Calculated properties

With DFT-PBEsol, we obtain for PdNiSn (P4/nmm) a volume of 15.6 Å³ per atom.
With DFT-PBEsol, we obtain for white tin (Sn) (+1.2% strain applied along the [001] axis) a volume of 27.0 Å³ per atom. In the lab, unstrained Sn (I41/amd) shows a volume of 27.06 Å³/atom (298 K, diffraction).
Calculations on InGaS3 (P61) (+2% biaxial strain in the (0001) plane) with DFT-r2SCAN yield a volume of 24.5 Å³ per atom.
Calculations on Pb₂SnS₃ (Pmmn) (biaxially strained by +0.5% in the (001) plane) with PET-OMAD-S (machine-learned potential) yield a volume of 25.4 Å³ per atom.
Calculations on ZrTaGaC (P3m1) with MACE-MPA-0 (machine-learned potential) yield a volume of 15.6 Å³ per atom.
With rev-vdW-DF2, we obtain for RuBi₄I₂ (I4/m) a volume of 34.2 Å³ per atom.
Calculations on Zr₅NbC₅ (C2/m) (+1.5% strain applied along the [001] axis) with DFT-r2SCAN yield a volume of 13.9 Å³ per atom.
Calculations on ZrSe₃ (Cmcm) with GFN1-xTB (tight binding) yield a volume of 22.1 Å³ per atom. When ZrSe3 (P21/m) is measured, the volume is 23.89 Å³/atom (diffraction).